1. ordered Hf0.5Zr0.5S2, freestanding sheet: DFT-PBE a 3.668 Å, b 6.350 Å, average nearest-neighbour interatomic distance 2.558 Å, thickness d from the bottommost to the topmost atom 2.898 Å, shortest bond length from Zr to its first coordination sphere 2.572 Å, distance from Zr to its farthest first-shell neighbor 2.576 Å
2. ordered Ge0.25Si0.75O2 in Cmmm: rigid-ion Morse (force field) frequency of the lowest Γ-point optical mode (negative values denote imaginary frequencies) 191.8 1/cm
3. NbBiSn2O6 in Amm2: DFT-PBEsol cell volume per atom 16 Å³/atom
4. BeTe in F-43m: PET-MAD-S 1.6 (machine-learned potential) (remark: without LO-TO splitting) highest optical phonon frequency at Γ 438 1/cm [expt.: BeTe (F-43m): highest zone-centre phonon 461 cm⁻¹ (film, Raman scattering)]
5. ordered AlAs0.5Sb0.5 in P-4m2: DFT (LDA) formation enthalpy -0.3 eV per atom
6. B2 AlNi in Pm-3m, biaxial ε∥ = -0.5%, (001) plane: MEAM (force field) elastic strain energy 0.328 meV/atom, average of the two in-plane principal stresses (tension taken as positive) -0.935 GPa
7. BeCd4Te5 in R3m: AM05 harmonic mean of the directional hole effective masses 0.200 m_e
8. V2HfO6 in C222: rev-vdW-DF2 net spin moment 0.2 μB per atom
9. Sn3SrBa2O9 in P4/mmm, with the lattice vectors of Ba2SrTi3O9: DFT-PBEsol (remark: doubtful) harmonic mean of the directional hole effective masses 1.282 m_e
10. CrNbCSi in Pmm2: DFT-PBEsol (remark: without LO-TO splitting) highest optical phonon frequency at Γ 623 1/cm
11. Nb2LuLaO8 in I-4: RPBE (remark: doubtful) CBM effective mass 2.31 m_e
12. YScGaN3 in Imm2: PET-OMAD-S (machine-learned potential) (remark: without LO-TO splitting) highest optical phonon frequency at Γ 579 1/cm